Simulation summary

double perovskite Sr₂CaWO₆ (P2₁/c, no. 14) / hybrid DFT (HSE06) / volume: 13.8 Å³ per atom; vs experiment: volume 13.84 Å³/atom (293 K, diffraction)
orthorhombic Ta₄W₃Ru (Pmmm, no. 47) / DFT (r2SCAN) / volume: 16.5 Å³ per atom
orthorhombic TmPd₂Si (Pnma, no. 62) / DFT (r2SCAN) / volume: 17.0 Å³ per atom
orthorhombic Au₅ZnGa (Cmcm, no. 63) / DFT (r2SCAN) / volume: 17.3 Å³ per atom
YCu2Si2 (I4/mmm) / DFT (r2SCAN) / volume: 15.6 Å³ per atom
hexagonal ZrMoN₂ (P6₃/mmc, no. 194) / r2SCAN+rVV10 / volume: 10.8 Å³ per atom
Cd3Se2S (Cmc21) / r2SCAN+rVV10 / volume: 27.2 Å³ per atom
tetragonal Th₂Rh₂Hg (P4/mbm, no. 127) / rev-vdW-DF2 / volume: 22.5 Å³ per atom
HfNb5C5 (C2/m) / DFT (r2SCAN) / volume: 12.3 Å³ per atom
scheelite-type LiYMo₂O₈ (I4̄, no. 82) / hybrid DFT (HSE06) / volume: 12.2 Å³ per atom; vs experiment: LiYMo2O8 (P-1): volume 13.00 Å³/atom (diffraction)
trigonal Y₃SbSe₂ (P3̄m1, no. 164) / DFT (r2SCAN) / volume: 25.8 Å³ per atom
YTeBr (Pmmn) / r2SCAN+rVV10 / volume: 34.6 Å³ per atom
triclinic Al₂Ge₄O₁₁ (P1̄, no. 2) / r2SCAN+rVV10 / volume: 10.2 Å³ per atom
GeO (P212121) / DFT (r2SCAN) / volume: 15.4 Å³ per atom
tetragonal LaSnO (P4/nmm, no. 129) / r2SCAN+rVV10 / volume: 24.1 Å³ per atom
tetragonal Cd₄BeTe₅ (I4̄, no. 82) / B3LYP / volume: 33.8 Å³ per atom
MgInGaO4 (R3m) / DFT (r2SCAN) / volume: 11.6 Å³ per atom
orthorhombic SrCu₄Si₂ (Cmmm, no. 65) / DFT (r2SCAN) / volume: 15.7 Å³ per atom
tetragonal Zr₃TiO₈ (I4̄2m, no. 121) / hybrid DFT (HSE06) / volume: 11.0 Å³ per atom
monoclinic Y₃As₂Te (C2/m, no. 12) / DFT (r2SCAN) / volume: 26.1 Å³ per atom
orthorhombic HfTiO₄ (P2₁2₁2, no. 18) / r2SCANh / volume: 11.2 Å³ per atom
orthorhombic LiMg₃Hg (Cmcm, no. 63) / DFT (r2SCAN) / volume: 19.7 Å³ per atom
orthorhombic AgPS (Pnma, no. 62) / r2SCANh / volume: 20.8 Å³ per atom
orthorhombic YPtSn (Pnma, no. 62) / DFT (r2SCAN) / volume: 21.8 Å³ per atom